Simulation summary

Within r2SCAN+rVV10, CsNbCl₃ (space group Fd3̄m) is found to have a volume per atom of 31 Å^3/atom. Within r2SCAN+rVV10, Cs4SnSeCl4 (space group C2/m) is found to have a volume per atom of 39 Å^3/atom. Hf₄CoBi₂ (space group I4/mcm) was studied in r²SCAN, where its volume per atom equals 22 Å^3/atom. Within GGA-PBE, AlPO₄ (space group Cc) is found to have a volume per atom of 16 Å^3/atom. In the lab, AlPO4 (P3221) shows a volume of 12.88 Å³/atom (298 K, diffraction). Rb₂NaRhF₆ (space group Fm3̄m) was studied in r²SCAN, where its volume per atom equals 15 Å^3/atom. Experiment gives it a volume of 15.31 Å³/atom (diffraction). Within r2SCAN+rVV10, La₂CoFeO₆ (space group R3̄) is found to have a volume per atom of 11 Å^3/atom. TaV₂W₂ (space group I4/mmm) was studied in r²SCAN, where its volume per atom equals 15 Å^3/atom. Within r²SCAN, AgMn₂FeSe₄ (space group Pmn2₁) is found to have a volume per atom of 24 Å^3/atom. Ni₃Be (space group P4/mmm) was studied in r²SCAN, where its volume per atom equals 10 Å^3/atom. La₂Co₂I (space group P6₃/mmc) was studied in GGA-PBE, where its volume per atom equals 26 Å^3/atom. Within r2SCAN+rVV10, ScSiSe3 (space group R-3) is found to have a volume per atom of 24 Å^3/atom. RbMn₂AlO₆ (space group P2/m) was studied in r2SCAN+rVV10, where its volume per atom equals 14 Å^3/atom.